Computed values

| Crystal | Space group | System | Theory | Remark | Result | experiment |
|---|---|---|---|---|---|---|
| Cu3PtAl12 | Im-3m | - | EAM (force field) | - | incompressibility 91 GPa | - |
| tetragonal BiOBr | P4/nmm | - | LDA | - | computed widest gap in the density of states around EF 1.997 eV; computed HOMO-LUMO gap 1.997 eV | band gap = 2.64 eV (matlockite, indirect) |
| rock-salt magnesium oxide | - | neutral lithium interstitial (Li_i), 54-atom cell, O-rich growth conditions | revTPSS | doubtful: it includes the strain energy of another functional's geometry | E_form 6.0 eV | - |
| SiGeO4 | P21 | (100) surface, 4.4 Å film | TPSS | doubtful: it includes the strain energy of another functional's geometry | surface energy 0.4 J m⁻² | - |
| WC-type tantalum carbide | - | titanium incorporated on the tantalum sublattice (Ti_Ta), 1 out of 18 | LDA | - | substitutional energy 0.2 eV | - |
| Ca2ZnN2 | I4/mmm | (110) face, 10.0 Å thick film | PET-OMat-S (machine-learned potential) | - | surface energy 0.6 J m⁻² | - |
| α-gallium oxide | - | - | AM05 | - | average volume per atom 10 Å^3/atom | Ga2O3 (C2/m): volume = 10.44 Å³/atom (273 K, diffraction) |
| VOCl | Pmmn | neutral Cl vacancy, under +1.5% of biaxial strain in the (001) plane, 24-atom cell | LDA+U | - | total spin magnetic moment of the cell 17 Bohr magnetons; highest spin moment of any atom 2.202 Bohr magnetons | - |
| anti-Ruddlesden-Popper Ca4Sb2O | I4/mmm | - | LDA | - | average volume per atom 24 Å^3/atom | volume = 25.53 Å³/atom (diffraction) |
| GeSi2 | P3m1 | gallium incorporated on the germanium sublattice (Ga_Ge) (site 3 of 4), Ga doping level: 25% | PBE | - | computed HOMO-LUMO gap 0.000 eV | - |
| manganese bismuth (MnBi) | - | slab model of the (10-10) surface, t ≈ 11 Å, outermost Bi atoms replaced with P | PBEsol | - | magnetic moment 1.8 μB per atom | - |
| CdSbGaS4 | C2 | - | r2SCANh | - | computed bandgap energy 1.4 eV | - |
| KInTe2 | I4/mcm | (101) face, 8.5 Å thick film | PBE | - | surface energy 0.3 J m⁻² | - |
| In2GaAlO6 | R3 | - | PBEsol | - | average volume per atom 11 Å^3/atom | - |
| cobalt aluminide (CoAl) | - | slab model of the (110) surface, ~8 Å thick | r2SCAN | - | work function φ 4.9 eV | - |
| GaAl2Sb3 | P3m1 | - | PET-OMAD-S (machine-learned potential) | - | E_f -0.1 eV atom⁻¹ | - |